First-principles data

Crystal & Space group & System & Method & Remark & Result & expt. \\
\hline
PdCuTe2Se2 & P2 & 4 + 4 superlattice & r2SCAN & - & calculated band gap E$_g$ 0.00 eV & - \\
AgAuAl$_2$S$_4$ & P3m1, trigonal & SL with (m, n) = (2, 2) & HSE06 & - & theoretical density 5.537 g/cm³; mean NN distance 2.392 Å; unit-cell parameter a 3.511 Å; unit-cell parameter c 27.37 Å; Ag–neighbour distance averaged over the 4 closest atoms 2.650 Å; Au–neighbour distance averaged over the 4 closest atoms 2.644 Å & - \\
scandium sesquiselenide & - & 2D slab, two monolayers stacked with a 180° twist, selenium above deeper-lying selenium & rev-vdW-DF2 & - & ionization potential (IP) 6.37 eV & - \\
SrNiPdGaSi & Pma2, orthorhombic & SL with (m, n) = (2, 2) & HSE06 & - & formation energy from the elements -0.64 eV/atom & - \\
4H-SiC & P63mc & - & PET-OMat-S (machine-learned potential) & - & volume per atom 10.5 A^3/atom & SiC (R3m): volume = 10.35 Å³/atom (diffraction) \\
Ta$_2$NiRh & Pmm2, orthorhombic & SL with (m, n) = (3, 3) & r²SCAN+rVV10 & - & volume per atom 14.8 A^3/atom & - \\
FeMoCoPt & P4/mmm, tetragonal & SL with (m, n) = (2, 2) & BEEF-vdW & doubtful & density of states within about 0.4 eV of the Fermi energy 0.917 states/eV per atom; degree of spin polarisation around E$_F$ -29.40 %; maximum local spin moment 2.771 μ_B & - \\
CsCl-type CoGa & - & - & PBEsol+DMFT & - & highest long-lived on-site d-electron moment in the paramagnetic (PM) phase 0.204 μ_B; largest instantaneous d-shell moment m$_{inst}$ 1.368 μ_B; quasiparticle mass enhancement 1.494 & - \\
Sc$_2$SeSF$_2$ & P4mm, tetragonal & SL with (m, n) = (1, 1) & HSE06 & - & formation energy from the elements -2.84 eV/atom & - \\
ZnCd₅SeSTe₄ & #156 & 1/1 superlattice & Stillinger-Weber (force field) & - & Hill-averaged shear modulus G$_H$ 24.11 GPa; isotropic Young's modulus in the Voigt–Reuss–Hill (VRH) scheme 62.15 GPa; elastic stiffness coefficient c$_{11}$ 81.54 GPa; elastic stiffness coefficient c$_{12}$ 33.60 GPa; elastic stiffness coefficient c$_{13}$ 30.61 GPa; elastic stiffness coefficient c$_{33}$ 88.50 GPa & - \\
Sc$_2$SnS & R-3m, rhombohedral & - & r2SCAN & doubtful: it includes the strain energy of another functional's geometry & formation energy from the elements -1.35 eV/atom & - \\
Cd$_3$Zn$_3$S$_2$Te$_4$ & Pm, monoclinic & - & r2SCAN & - & volume per atom 28.4 A^3/atom & - \\
Hf$_2$Ta$_2$WRu & P4/mmm, tetragonal & SL with (m, n) = (1, 1) & WC & - & density of states within about 0.4 eV of the Fermi energy 0.938 states/eV per atom & - \\
BaCaHg$_2$Ge$_2$ & P-6m2, hexagonal & SL with (m, n) = (2, 2) & r2SCAN & - & formation energy from the elements -0.57 eV/atom & - \\
TaTiSi4 & F222 & 1 + 1 superlattice & r2SCAN & - & density of states within about 0.4 eV of the Fermi energy 0.266 states/eV per atom; Hill-averaged shear modulus G$_H$ 133.1 GPa; isotropic Young's modulus in the Voigt–Reuss–Hill (VRH) scheme 316.6 GPa; ν (Hill average) 0.190; longitudinal wave velocity of the polycrystalline aggregate 7.230 km s⁻¹; aggregate shear-wave velocity V$_S$ 4.474 km s⁻¹ & - \\
LaDyCo$_4$B$_2$C$_2$ & Amm2, orthorhombic & SL with (m, n) = (1, 1) & SevenNet-l3i5 (machine-learned potential) & not the ground state & Hill-averaged shear modulus G$_H$ 56.69 GPa; isotropic Young's modulus in the Voigt–Reuss–Hill (VRH) scheme 151.9 GPa; ν (Hill average) 0.340; longitudinal wave velocity of the polycrystalline aggregate 5.447 km s⁻¹; aggregate shear-wave velocity V$_S$ 2.682 km s⁻¹; Θ$_D$ (elastic) 388.6 K & - \\